First-principles data

Q: What does PBEsol give for hexagonal WVS4 (P-6m2)?
A: The average DOS within approximately ±0.4 eV of the Fermi level is 0.343 states/eV per atom, the spin polarization near the Fermi level is -13.45 % and the maximum local spin moment is 0.501 μ_B.

Q: What does PBE give for rhombohedral BeGeAs2 (R3m)?
A: The ΔE_f is -0.13 eV per atom.

Q: What does PBE give for rhombohedral Ga4PAs3 (R3m)?
A: The calculated minimum direct energy gap is 0.415 eV.
Measurements on Ga4PAs3 (alloy, F-43m) find a band gap of 1.72 eV (film, photoluminescence).

Q: What does PBE give for a neutral Sn-on-Ge antisite defect in rhombohedral Mg2SnGeO6 (R3) (calculated in a cell of 40 atoms)?
A: The average outward breathing displacement of the defect's nearest neighbours is 0.123 Å and the largest displacement magnitude among host-lattice atoms is 0.163 Å.